Computed values

Q: What does HSE06+D3 give for monoclinic C₉H₃Cl₂NO₂S (C2/c) (at a pressure of 4.5 GPa) (remark: doubtful)?
A: The hole mass (harmonic mean over directions) is 3.559 m_e.

Task: estimate the DFT-HSE06 result for orthorhombic Ta₃Cr₅ (Cmmm) (under uniaxial strain of +3% in the [010] direction).
Answer: density of states within about 0.2 eV of the Fermi level 0.450 states/eV per atom

Measurements on unstrained ZrO2 (monoclinic, P21/c) find a smallest direct gap of 5.3 eV (electron energy loss spectroscopy).
Q: What does MN15 give for monoclinic ZrO₂ (P2₁/c) (+2.25% shear, axes [100] and [010])?
A: The calculated smallest direct gap is 7.096 eV.

Task: estimate the DFT-r2SCAN result for Hf2C (P-3m1) (on the lattice of Ta2C).
Answer: bulk modulus 262 GPa

Task: estimate the N12 result for Ga3AlBN5 (R3m).
Answer: mean electron mass 0.27 electron masses

As measured, unstrained Ba3SnO (Pm-3m) has a volume of 32.34 Å³/atom (diffraction).
Task: estimate the DFT-r2SCAN result for cubic antiperovskite Ba₃SnO (+1.5% equibiaxial strain in (001)).
Answer: volume 33.4 Å³ per atom

Task: estimate the DFT-PBEsol result for monoclinic CsK₂TlCl₄ (P2/m) (+0.5% equibiaxial strain in (010)).
Answer: onset of strong absorption (10 per μm) 4.464 eV, reflectance at 589 nm 8.827 %, refractive index at 589 nm 1.845, extinction coefficient at 589 nm 0.000, refractive index at 193 nm 1.610 and extinction coefficient at 193 nm 0.716

Task: estimate the vdW-DF3-opt1 result for NbInF3 (Pm-3m).
Answer: volume 15.5 Å³ per atom

Task: estimate the PET-OMat-S (machine-learned potential) result for Ni6In2SnSb (Pmm2).
Answer: shear modulus (Hill average) 47.76 GPa, Young's modulus (Hill average) 126.9 GPa, Poisson's ratio (Hill average) 0.329, longitudinal speed of sound in a polycrystal 4.657 km/s, transverse speed of sound in a polycrystal 2.353 km/s and elastic Debye temperature 312.8 K

Q: What does DFT-r2SCAN give for tetragonal LuFeNO (P4/mmm)?
A: The energy of formation is -1.67 eV per atom.

In experiments on GaN (hexagonal, P63mc), the density is 6.07 g/cm³.
Task: estimate the DFT-r2SCAN result for rock salt GaN (Fm3̄m).
Answer: lattice constant a 4.225 Å, density 7.376 g/cm³ and mean distance to the nearest neighbour 2.112 Å

Measurements on unstrained TiSi2 (face-centred orthorhombic, Fddd) find a band gap of 0 eV (a metal, no gap).
Q: What does HSEsol give for C40 TiSi₂ (under uniaxial strain of +1.5% in the [11̄00] direction)?
A: The calculated band gap is 0.00 eV.

Task: estimate the DFT-PBEsol result for tetragonal Cd₂MgS₃ (I4/mmm).
Answer: energy of formation -0.84 eV per atom

Task: estimate the DFT-PBEsol result for tetragonal TiMnCo₂ (P4/mmm).
Answer: calculated band gap 0.00 eV

Q: What does rVV10 give for SiSe2 (P-3m1) (remark: doubtful: the gap is so narrow that the bands may be inverted)?
A: The hole mass (harmonic mean over directions) is 0.367 m_e.

Task: estimate the DFT-HSE06 result for tetragonal Ta₈Cr (I4/mmm).
Answer: energy of formation 0.13 eV per atom

Task: estimate the DFT-PBEsol result for orthorhombic In₃B₂As₅ (Imm2).
Answer: volume 21.4 Å³ per atom

Q: What does DFT (LDA) give for cubic LiZrRhSi (F4̄3m)?
A: The Poisson's ratio (Hill average) is 0.293, the longitudinal speed of sound in a polycrystal is 6.392 km/s, the transverse speed of sound in a polycrystal is 3.461 km/s and the elastic Debye temperature is 475.5 K.

Q: What does DFT-HSE06 give for orthorhombic Ir₄SiGe (Pmn2₁)?
A: The calculated band gap is 0.00 eV.

Task: estimate the DFT-r2SCAN result for rhombohedral Mg₃HgZn₃S₇ (R3m).
Answer: energy of formation -1.13 eV per atom

Q: What does DFT-PBEsol give for rhombohedral Pb₅STe₄ (R3̄m) (+2.25% equibiaxial strain in (112̄0))?
A: The hole mass (harmonic mean over directions) is 0.119 m_e, the energy relative to the unstrained cell is 8.331 meV/atom and the mean in-plane stress, positive in tension is 1.815 GPa.

Q: What does DFT-HSE06 give for Hf4TiSe5Te5 (P3m1) (+0.75% uniaxial strain along [1-100])?
A: The density of states within about 0.4 eV of the Fermi level is 0.177 states/eV per atom.

Task: estimate the r²SCAN+D3(BJ) result for AuC4P3 (Ima2).
Answer: energy of formation 0.90 eV per atom

Q: What does r²SCAN+D3(BJ) give for monoclinic C₁₂H₈AgN₅Te₃ (C2)?
A: The energy of formation is 0.16 eV per atom.